w-boron nitride by DFT-r2SCAN → wavenumber of the lowest-lying optical phonon at the Brillouin zone centre (negative if imaginary) 487.4 cm^-1, one-third of the trace of the high-frequency dielectric tensor 4.461 [experimental value: BN (F-43m): electronic permittivity 4.5]
MoAl2 (Fm-3m) by AM05 (remark: doubtful) → magnetization M 0.00 Bohr magnetons per atom
Ag2NiSn (F-43m), -1% [001] uniaxial strain by DFT-PBE → DOS within ~0.2 eV of E_F 0.456 states/eV per atom, average electron speed at the Fermi level 7.386 10⁵ m/s, total energy per atom referenced to zero strain 0.190 meV/atom, uniaxial stress (tension positive) -0.196 GPa
AlCl3 (C2/m), -0.75% biaxial strain in the (001) plane by PBE+D3(BJ) → a 5.891 Å, lattice constant b 10.20 Å, c 6.184 Å, density ρ 2.507 g/cm3, ⟨d_NN⟩ 2.324 Å, shortest Cl–neighbor distance in the first coordination shell 2.324 Å [experimental value: AlCl3 (C2/m): a = 5.914, b = 10.234, c = 6.148 Å (diffraction structure refinement, on the paper's own axes); unstrained AlCl3 (C2/m): density 2.44 g/cm³ (given as relative density)]
Al2SeS (P3m1), +1.6% (0001) biaxial strain, out-of-plane dimension fixed by DFT (LDA) → total energy per atom referenced to zero strain 4.122 meV/atom, average in-plane stress (σ_xx + σ_yy)/2 (tensile > 0) 2.035 GPa
TaIrO4 (P21/c), P = 20 GPa by DFT-PBEsol → atomic volume 9.6 A^3/atom
PbHg2S2Se (P3m1) by DFT-r2SCAN (remark: doubtful: it includes the strain energy of another functional's geometry) → formation enthalpy -0.26 eV per atom
MoRu3 (Imm2) by DFT-PBEsol → longest center-to-vertex distance in the Ru coordination polyhedron 2.728 Å
HgZnSSe (R3m) by Stillinger-Weber (force field) → Hill-averaged shear modulus G_H 25.47 GPa, Hill Young's modulus E_H 67.98 GPa, elastic constant C11 100.4 GPa, elastic constant C12 51.10 GPa, elastic constant C13 49.20 GPa, elastic constant C33 116.7 GPa
CsSbP2O8 (P-3), [0001] axis strained by +1.6%, remaining dimensions unchanged by DFT-r2SCAN → electron effective mass m* 1.06 mₑ
Ga2InN3 (P-3m1), -2% [11-20] uniaxial strain by PET-OMat-S+D3(BJ) (machine-learned potential) → atomic volume 10.5 A^3/atom
Ga4Se3Te3 (C2), in the Sc4Se3Te3 lattice by DFT-PBEsol → DOS within ~0.2 eV of E_F 0.377 states/eV per atom
L21 Co2CrSi by RPBE → wavenumber of the lowest-lying optical phonon at the Brillouin zone centre (negative if imaginary) 233.4 cm^-1
SiGe (Imm2), +2% biaxial strain parallel to (001) by DFT-PBE → total energy per atom referenced to zero strain 9.362 meV/atom, average in-plane stress (σ_xx + σ_yy)/2 (tensile > 0) 3.302 GPa
WMoSe2Te2 (P3m1) by DFT-HSE06 → calculated band-gap energy 0.93 eV
LuCu2Tl (Fm-3m) by vdW-DF-cx → wavenumber of the lowest-lying optical phonon at the Brillouin zone centre (negative if imaginary) 120.0 cm^-1
RbAu (Pm-3m) by revPBE → calculated band-gap energy 0.22 eV
FeCoPdNi (Pmmm), +1.5% [010] uniaxial strain by SevenNet-l3i5 (machine-learned potential) → atomic volume 12.4 A^3/atom
YScN2 (P4/mmm), +5.4% shear deformation between [001] and [110] by DFT-PBEsol → calculated band-gap energy 0.00 eV
AuSn8Sb (C222) by SevenNet-l3i5 (machine-learned potential) → formation enthalpy 0.00 eV per atom
Sc3CoB2C2 (Imm2), -1% biaxial strain parallel to (010) by DFT (LDA) → DOS within ~0.2 eV of E_F 0.651 states/eV per atom
TaWCo (P3m1) by DFT-PBE → atomic volume 15.3 A^3/atom
MgMnFeO4 (Pmn21) by PBE+U → formation enthalpy -2.12 eV per atom
WTe2 (R3m) by DFT (LDA) → Hill-averaged shear modulus G_H 36.64 GPa, Hill Young's modulus E_H 89.23 GPa, elastic constant C11 155.0 GPa, elastic constant C12 33.99 GPa, elastic constant C13 22.17 GPa [experimental value: WTe2 (Pmn21): Young's modulus 149.1 GPa (monolayer)]